Simulation summary

With r2SCAN, we obtain for Al₃VZr₂Hf (P-6m2) (nonmagnetic calculation) a density of 6.44 g/cm³, a cohesive energy of 5.03 eV/atom and a states at Fermi level of 0.76 per eV per atom.
Measurements on MgSe (rock salt, Fm-3m) find an electronic permittivity of 5.9. Calculations on MgSe (P4332) with r2SCAN yield an electronic permittivity by r2SCAN of 2.85.
Experiment gives MgSiO3 (Pnma) a density of 4.1 g/cm³ (bridgmanite, GdFeO3-type perovskite). Experiment gives MgSiO3 (enstatite, Pbca) a band gap of 8.8 eV (300 K, normal-incidence specular reflectance). With HSE06, we obtain for bridgmanite (MgSiO₃) (Pnma) a computed least direct gap of 8.13 eV, a density of 4.12 g/cm³ and an energy above competing phases of 205 meV/atom.
With r2SCAN, we obtain for RhMg₃ (P4/mmm) a net magnetic moment of 0.00 μB/atom.
With G0W0 from r2SCAN, before the exciton, we obtain for AlLiSeBr₂ (C222) a computed band gap by G0W0, before the exciton of 6.06 eV.
With PBE, we obtain for AlScAg₂O₄ (C2/c) a formation energy of -2.08 eV/atom.
Calculations on SrCrO2 (Amm2) with r2SCAN yield a net magnetic moment of 0.00 μB/atom.
Calculations on Ga₂BeIr₂Nb₂ (I-42d) with PBE yield a volume of 15.9 Å³/atom.
Calculations on NiCs₃Br₅ (I4/mcm) with PBE yield a net magnetic moment of 0.22 μB/atom.
With r2SCAN, we obtain for Cr₂PdLi₂O₈ (P-1) a density of 3.70 g/cm³, an energy above competing phases of 8 meV/atom and a cohesive energy of 4.60 eV/atom.
With PBE, we obtain for V₅Si₃B (P6₃/mcm) a shear modulus of 143 GPa and a Young's modulus of 348 GPa.
Calculations on K₂ClF (R-3m) with r2SCAN+rVV10 yield a formation energy of -2.59 eV/atom.
With PBE, we obtain for AgCs₂I (R-3m) a volume of 59.8 Å³/atom.
With r2SCAN+U, we obtain for La2NiCrO6 (P21/c) a density of 6.82 g/cm³ and an energy above competing phases of -9 meV/atom.
With r2SCAN, we obtain for Pt2ZnP (Pmn21) a volume of 15.2 Å³/atom.
Calculations on SnAg₂GeSe₄ (I222) with r2SCAN+rVV10 yield a net magnetic moment of 0.00 μB/atom.
With GW (G0W0 from r2SCAN), we obtain for HgRbCsCl₄ (Ama2) (start: r²SCAN) a computed band gap of 5.88 eV.
Calculations on Na2AuBi (F-43m) with r2SCAN yield a shear modulus of 10 GPa and a Young's modulus of 26 GPa.
Calculations on FeErSi (P4/nmm) with PBE yield a bulk modulus of 104 GPa.
In the lab, BeNaSb (P63/mmc) shows a volume of 23.10 Å³/atom (diffraction). Calculations on BeNaSb (P6₃/mmc) with r2SCAN yield a volume of 23.1 Å³/atom.
With HSE06, we obtain for IrPSe (Pca2₁) a computed least direct gap of 2.85 eV.
Calculations on TcNbTi (Pnma) with r2SCAN yield a density of 8.22 g/cm³, an energy above competing phases of -4 meV/atom, a cohesive energy of 6.17 eV/atom and a states at Fermi level of 0.85 per eV per atom.
Calculations on Mn₄TaHf (F-43m) with r2SCAN yield a volume of 14.4 Å³/atom.
With r2SCAN, we obtain for IrRh₂Ba₂B₂ (Cmcm) a volume of 17.9 Å³/atom.